Simulation summary

Task: estimate the PBE+U result for MnFeAlO4 [Pnma].
Answer: volume 11 Å³/atom

Q: What does PBE give for FeInSr$_{2}$Si$_{2}$ [Pnma, No. 62]?
A: The volume is 24 Å³/atom.

Q: What does PBEsol give for rock-salt tin selenide [Fm$\bar{3}$m, No. 225]?
A: The volume is 26 Å³/atom.
As measured, SnSe (Fm-3m) has a volume of 27.27 Å³/atom (diffraction).

Task: estimate the Tersoff (force field) result for R8 silicon [R$\bar{3}$, No. 148].
Answer: volume 18 Å³/atom
When Si (Fd-3m) is measured, the volume is 20.02 Å³/atom (diffraction).

Q: What does PET-OMat-S+D3(BJ) (machine-learned potential) give for BiSbTe$_{3}$ [Cm, No. 8]?
A: The volume is 33 Å³/atom.

Task: estimate the GFN1-xTB (tight binding) result for B$_{2}$NP [P3m1, No. 156] (-1% (11$\bar{2}$0) biaxial strain).
Answer: volume 9 Å³/atom

Q: What does PET-MAD-S 1.6 (machine-learned potential) give for Ta$_{3}$Mg$_{2}$Ba$_{3}$Sb$_{10}$ [Amm2, No. 38]?
A: The volume is 27 Å³/atom.

Task: estimate the PET-MAD-S 1.6 (machine-learned potential) result for VAlC$_{2}$ [R3m, No. 160].
Answer: volume 12 Å³/atom

Task: estimate the r2SCAN result for PbHgSe2 [P3m1].
Answer: volume 34 Å³/atom

Q: What does PBE+D3(BJ) give for Ge$_{4}$SSe$_{7}$ [C2, No. 5] (+1.5% (010) biaxial strain) (remark: doubtful: it relaxed to a cell whose proportions differ from the given one's by over 8%)?
A: The volume is 27 Å³/atom.

Task: estimate the PET-MAD-S 1.6 (machine-learned potential) result for Cd3AsBi [Cmme].
Answer: volume 29 Å³/atom

Q: What does PET-OMAD-S+D3(BJ) (machine-learned potential) give for GaIn$_{2}$Sb$_{3}$ [Imm2, No. 44]?
A: The volume is 31 Å³/atom.